ordered Sr0.5Ca0.5RuO3 in Imm2, #44, under uniaxial strain of +1.5% in the [100] direction, other dimensions fixed by r²SCAN → near-Fermi-level density of states (DOS, window half-width ≈ 0.2 eV) 0.286 states/eV per atom, spin polarisation of the electronic states near the Fermi level -99.91 %, maximum site-projected spin moment 1.439 Bohr magnetons, strain-induced change in total energy 2.086 meV/atom, σ (uniaxial, tension positive) 4.210 GPa
CuF (copper(I) fluoride) in F-43m, #216 by PBE (remark: doubtful) → near-Fermi-level density of states (DOS, window half-width ≈ 0.2 eV) 0.679 states/eV per atom
ilmenite (TiFeO3), ε_biax = +1% in the (0001) plane by vdW-DF-C09 → near-Fermi-level density of states (DOS, window half-width ≈ 0.2 eV) 0.451 states/eV per atom, spin polarisation of the electronic states near the Fermi level -100 %, maximum site-projected spin moment 3.602 Bohr magnetons; vs experiment: unstrained TiFeO3 (ilmenite, R-3): ordered moment = 4 μB (for Fe)
hexagonal tungsten carbide by PBEsol → near-Fermi-level density of states (DOS, window half-width ≈ 0.2 eV) 0.145 states/eV per atom, modulus of rigidity (Hill average) 296.4 GPa, Hill Young's modulus E_H 717.7 GPa, stiffness matrix element C11 741.0 GPa, stiffness matrix element C12 246.8 GPa, stiffness matrix element C13 192.1 GPa; vs experiment: shear modulus = 304 GPa (polycrystal, ultrasonic velocities to 14 GPa), Young's modulus = 696 GPa (simple hexagonal), C11 = 720 GPa (single crystal, ultrasonic pulse-echo), C12 = 254 GPa (single crystal), C13 = 267 GPa (single crystal)
RuPd2Pt3Si3 in Amm2, #38 by revTPSS → near-Fermi-level density of states (DOS, window half-width ≈ 0.2 eV) 0.448 states/eV per atom
ordered Hf0.5Ti0.5Si2 in Amm2, #38, uniaxially strained by -0.5% along [001] by PBE (remark: doubtful: the average over energy may be far from the value at the Fermi level itself, and can even change the other way) → near-Fermi-level density of states (DOS, window half-width ≈ 0.2 eV) 0.241 states/eV per atom
hcp Pt in P63/mmc, +4.5% biaxial strain in the (0001) plane, other dimensions held by LAK → near-Fermi-level density of states (DOS, window half-width ≈ 0.2 eV) 2.236 states/eV per atom, mean Fermi speed 3.122 10⁵ m/s, strain-induced change in total energy 86.02 meV/atom, average of the two in-plane principal stresses (tension taken as positive) 16.35 GPa
CaSnBi2 in P4/mmm, #123 by PBEsol+D3(BJ) → near-Fermi-level density of states (DOS, window half-width ≈ 0.2 eV) 0.554 states/eV per atom
Ga2TeS in R-3m by PBEsol → near-Fermi-level density of states (DOS, window half-width ≈ 0.2 eV) 0.405 states/eV per atom, mean Fermi speed 8.895 10⁵ m/s
La2AuCoSb4 in P-4m2, #115 by LDA → near-Fermi-level density of states (DOS, window half-width ≈ 0.2 eV) 0.716 states/eV per atom, spin polarisation of the electronic states near the Fermi level -42.24 %, maximum site-projected spin moment 1.273 Bohr magnetons
PtCoO2 in R-3m by WC (remark: doubtful) → near-Fermi-level density of states (DOS, window half-width ≈ 0.2 eV) 0.159 states/eV per atom
AlP (aluminum phosphide) in P-6m2, #187 by PBEsol → near-Fermi-level density of states (DOS, window half-width ≈ 0.2 eV) 0.307 states/eV per atom, mean Fermi speed 11.54 10⁵ m/s, ΔE relative to the WZ phase 403.0 meV/atom
Mo3Sb2 in R-3m, #166, pressure: 9 GPa by RPBE → near-Fermi-level density of states (DOS, window half-width ≈ 0.2 eV) 0.760 states/eV per atom
ordered Hf1.5Ti1.5C2 in P3m1, #156, pressure: 8 GPa by LDA → near-Fermi-level density of states (DOS, window half-width ≈ 0.2 eV) 0.419 states/eV per atom
NiCu in P-3m1, on the lattice of NiPt by PBEsol → near-Fermi-level density of states (DOS, window half-width ≈ 0.2 eV) 1.310 states/eV per atom, mean Fermi speed 2.315 10⁵ m/s, spin polarisation of the electronic states near the Fermi level -68.54 %, maximum site-projected spin moment 0.560 Bohr magnetons, directionally averaged bare plasma frequency 5.246 eV, unscreened plasma energy in the basal plane 5.431 eV
TiMoVN3 in Imm2, at 6 GPa by LDA → near-Fermi-level density of states (DOS, window half-width ≈ 0.2 eV) 0.616 states/eV per atom
Sn3Ge6Si in R3m, +1% biaxial strain in the (0001) plane by PW91 → near-Fermi-level density of states (DOS, window half-width ≈ 0.2 eV) 0.051 states/eV per atom
In2O3 (indium oxide) in P-4m2, #115 by AM05+U → near-Fermi-level density of states (DOS, window half-width ≈ 0.2 eV) 0.240 states/eV per atom
Sr2ZrRuO6 in C2/m, #12 by LDA (VWN) → near-Fermi-level density of states (DOS, window half-width ≈ 0.2 eV) 0.303 states/eV per atom, spin polarisation of the electronic states near the Fermi level -81.11 %, maximum site-projected spin moment 1.231 Bohr magnetons
LiPt4Au2Cd in Pmmm, +2.4% biaxial strain in the (001) plane by WC → near-Fermi-level density of states (DOS, window half-width ≈ 0.2 eV) 0.511 states/eV per atom
YHfRu2 in P4/mmm, #123, ε_biax = -1.2% in the (001) plane by rVV10 → near-Fermi-level density of states (DOS, window half-width ≈ 0.2 eV) 0.400 states/eV per atom, mean Fermi speed 7.030 10⁵ m/s
Ta2W3 in Fmmm, #69, +2.4% equibiaxial strain in (010), other strain components zero by PW91 → near-Fermi-level density of states (DOS, window half-width ≈ 0.2 eV) 0.597 states/eV per atom
ScTaNO in P-6m2, #187, at the lattice parameters of ScTaCO by PBE → near-Fermi-level density of states (DOS, window half-width ≈ 0.2 eV) 0.656 states/eV per atom
Cr3AlB4 in Pmmm by r²SCAN → near-Fermi-level density of states (DOS, window half-width ≈ 0.2 eV) 0.404 states/eV per atom